tetragonal Mn2CaSrO6 in I-42m, #121 by r2SCAN+U => net magnetic moment 0.00 μB per atom
cubic ThCs2Br6 in Fm-3m, #225 by GGA-PBE => volume 43.2 Å³ per atom
rock-salt YbO by r²SCAN => density 11.56 g/cm³, cohesive energy 5.61 eV/atom, states at Fermi level 0.51 per eV per atom
tetragonal InCuTe2 in I-42d, #122 by r²SCAN => volume 30.3 Å³ per atom [experimental value: volume 29.33 Å³/atom (diffraction)]
monoclinic TcAgF7 in Pc, #7 by r2SCAN+rVV10 => volume 14.4 Å³ per atom
BiNiO3 in R3c by r2SCAN+U => volume 11.6 Å³ per atom
trigonal IrAsI in P-3m1, #164 by r2SCAN+D3 => net magnetic moment 0.00 μB per atom
orthorhombic Ni2CuCsS4 in Cmmm, #65 by r²SCAN => density 3.82 g/cm³, energy above competing phases 16 meV/atom, cohesive energy 3.86 eV/atom
hexagonal AgBaSb in P63/mmc, #194 by HSE => calculated least direct gap 1.01 eV, density 6.36 g/cm³, energy above competing phases -142 meV/atom
orthorhombic Rh4FeLa in Cmmm, #65 by GGA-PBE => net magnetic moment 0.00 μB per atom
hexagonal NiEuAs in P63/mmc, #194 by r²SCAN => calculated band gap 0.00 eV
monoclinic CrNaF4 in P21/c, #14 by HSE => calculated least direct gap 5.08 eV
orthorhombic TiCl3 in Fddd, #70 by r2SCAN+U+rVV10 => density 2.65 g/cm³, energy above competing phases -106 meV/atom [experimental value: TiCl3 (α, R-3): density 2.71 g/cm³ (X-ray diffraction)]
monoclinic WSnO4 in C2/c, #15 by r²SCAN => volume 14.9 Å³ per atom [experimental value: WSnO4 (Pnna): volume 13.65 Å³/atom (diffraction)]
orthorhombic Ba2NaO in Cmme, #67 by r²SCAN => density 2.87 g/cm³, energy above competing phases -32 meV/atom, cohesive energy 3.42 eV/atom, states at Fermi level 0.50 per eV per atom
LaPtSb in P63mc by r2SCAN+rVV10 => density 10.05 g/cm³, energy above competing phases -94 meV/atom, cohesive energy 5.71 eV/atom, states at Fermi level 0.20 per eV per atom
tetragonal Ag3RbO2 in I-4m2, #119 by r²SCAN => volume 22.7 Å³ per atom
tetragonal Os2MgO6 in P42/mnm, #136 by r²SCAN => formation energy -1.58 eV per atom
cubic PdIrCo6 in Fm-3m, #225 by GGA-PBE => largest atomic moment 1.82 μB, magnetisation 1.39 T, size of the spin polarisation at Fermi level 69 %, lead of parallel spins over the best other order 92 meV per magnetic atom
hexagonal Ni2SeBr2 in P63/mmc, #194 by r2SCAN+rVV10 => density 5.83 g/cm³, energy above competing phases 0 meV/atom, cohesive energy 3.65 eV/atom
CsCl-type IrLu by GGA-PBE => shear modulus 46 GPa, Young's modulus 125 GPa
cubic PdNa2Cl6 in Fm-3m, #225 by r2SCAN+rVV10 => density 2.88 g/cm³, energy above competing phases 73 meV/atom, cohesive energy 2.87 eV/atom
half-Heusler BeLiN by r²SCAN => formation energy -0.83 eV per atom
tetragonal In3Ni2Li3 in I-42d, #122 by r²SCAN => formation energy -0.25 eV per atom